DFT results

Task: estimate the r2SCAN+U result for CrTi2F9 [C2].
Answer: pressure coefficient of the band gap dE_g/dP -23.9 meV/GPa, theoretical slope of Eg versus the natural logarithm of volume 2.54 eV, theoretical slope of the minimum direct gap vs. ln(V/V0) 2.46 eV, volume dependence of the magnetic moment, ∂ln m/∂ln V 0.13 and K 106 GPa

Task: estimate the r2SCAN result for BaRuVO6 [P312].
Answer: pressure coefficient of the band gap dE_g/dP -4.0 meV/GPa, theoretical slope of Eg versus the natural logarithm of volume 0.37 eV, theoretical slope of the minimum direct gap vs. ln(V/V0) 0.39 eV, volume dependence of the magnetic moment, ∂ln m/∂ln V 0.09 and K 93.9 GPa

Q: What does r2SCAN give for Ba3O9PdSn2 [P-3m1, trigonal]?
A: The pressure coefficient of the band gap dE_g/dP is 26.0 meV/GPa, the theoretical slope of Eg versus the natural logarithm of volume is -4.03 eV, the theoretical slope of the minimum direct gap vs. ln(V/V0) is -4.03 eV and the K is 155 GPa.

Q: What does r2SCAN+rVV10 give for C6H8N2O2 [P21/c, monoclinic]?
A: The pressure coefficient of the band gap dE_g/dP is -79.3 meV/GPa, the theoretical slope of Eg versus the natural logarithm of volume is 1.23 eV, the theoretical slope of the minimum direct gap vs. ln(V/V0) is 1.01 eV and the K is 15.5 GPa.

Task: estimate the r2SCAN+rVV10 result for BaS [Pm-3m, cubic].
Answer: pressure coefficient of the band gap dE_g/dP -24.4 meV/GPa, theoretical slope of Eg versus the natural logarithm of volume 1.27 eV, theoretical slope of the minimum direct gap vs. ln(V/V0) 2.04 eV and K 52.1 GPa
When BaS (Pm-3m) is measured, the bulk modulus is 21.4 GPa (8-coordinate, high-pressure phase).

Task: estimate the r2SCAN result for Cu2O2STeY2 [P4mm, tetragonal].
Answer: pressure coefficient of the band gap dE_g/dP 46.8 meV/GPa, theoretical slope of Eg versus the natural logarithm of volume -4.15 eV, theoretical slope of the minimum direct gap vs. ln(V/V0) -4.15 eV and K 88.7 GPa

Q: What does r2SCAN give for Si23Zn [Pm-3n, cubic]?
A: The pressure coefficient of the band gap dE_g/dP is -35.9 meV/GPa, the theoretical slope of Eg versus the natural logarithm of volume is 2.96 eV, the theoretical slope of the minimum direct gap vs. ln(V/V0) is 2.71 eV and the K is 82.3 GPa.

Q: What does r2SCAN+U give for BiNi2O6Sn [R3, rhombohedral]?
A: The pressure coefficient of the band gap dE_g/dP is -0.4 meV/GPa, the theoretical slope of Eg versus the natural logarithm of volume is 0.06 eV, the theoretical slope of the minimum direct gap vs. ln(V/V0) is -0.58 eV, the volume dependence of the magnetic moment, ∂ln m/∂ln V is 0.12 and the K is 157 GPa.

Task: estimate the r2SCAN result for LiO3 [Imm2, orthorhombic].
Answer: pressure coefficient of the band gap dE_g/dP -38.1 meV/GPa, theoretical slope of Eg versus the natural logarithm of volume 1.52 eV, theoretical slope of the minimum direct gap vs. ln(V/V0) 1.07 eV, volume dependence of the magnetic moment, ∂ln m/∂ln V 0.68 and K 39.9 GPa

Q: What does r2SCAN+rVV10 give for ordered CdTe0.875Se0.125 [F-43m, cubic]?
A: The pressure coefficient of the band gap dE_g/dP is 50.6 meV/GPa, the theoretical slope of Eg versus the natural logarithm of volume is -2.22 eV and the K is 43.8 GPa.

Task: estimate the r2SCAN+rVV10 result for ice XI (H2O).
Answer: pressure coefficient of the band gap dE_g/dP 11.9 meV/GPa, theoretical slope of Eg versus the natural logarithm of volume -0.18 eV, theoretical slope of the minimum direct gap vs. ln(V/V0) -0.95 eV and K 15.1 GPa
In experiments on H2O (ice, P63/mmc), the bulk modulus is 8.8 GPa.

Task: estimate the r2SCAN+rVV10 result for AgPSr2 [R-3m, rhombohedral].
Answer: pressure coefficient of the band gap dE_g/dP -60.1 meV/GPa, theoretical slope of Eg versus the natural logarithm of volume 1.73 eV, theoretical slope of the minimum direct gap vs. ln(V/V0) 1.49 eV and K 28.8 GPa

Task: estimate the r2SCAN result for Ag3Ca2O6Ru [C2/m, monoclinic].
Answer: pressure coefficient of the band gap dE_g/dP -6.5 meV/GPa, theoretical slope of Eg versus the natural logarithm of volume 0.63 eV, theoretical slope of the minimum direct gap vs. ln(V/V0) 0.63 eV, volume dependence of the magnetic moment, ∂ln m/∂ln V 0.16 and K 95.6 GPa

Q: What does r2SCAN+rVV10 give for ordered InAs0.25P0.75 [Amm2, orthorhombic]?
A: The pressure coefficient of the band gap dE_g/dP is 82.2 meV/GPa, the theoretical slope of Eg versus the natural logarithm of volume is -5.58 eV, the theoretical slope of the minimum direct gap vs. ln(V/V0) is -5.58 eV and the K is 67.9 GPa.

Task: estimate the r2SCAN result for ordered Zr0.5Ti0.5O2 [P21212, orthorhombic].
Answer: pressure coefficient of the band gap dE_g/dP 21.7 meV/GPa, theoretical slope of Eg versus the natural logarithm of volume -4.51 eV, theoretical slope of the minimum direct gap vs. ln(V/V0) -4.51 eV and K 208 GPa
In experiments on Zr0.5Ti0.5O2 (columbite-type (alpha-PbO2), disordered cations, Pbcn), the bulk modulus is 144 GPa (ceramic, 300 K, high-pressure x-ray diffraction).

Q: What does r2SCAN+rVV10 give for Cd4TeS3 [R3m]?
A: The pressure coefficient of the band gap dE_g/dP is 13.3 meV/GPa, the theoretical slope of Eg versus the natural logarithm of volume is -0.74 eV, the theoretical slope of the minimum direct gap vs. ln(V/V0) is -0.74 eV and the K is 55.9 GPa.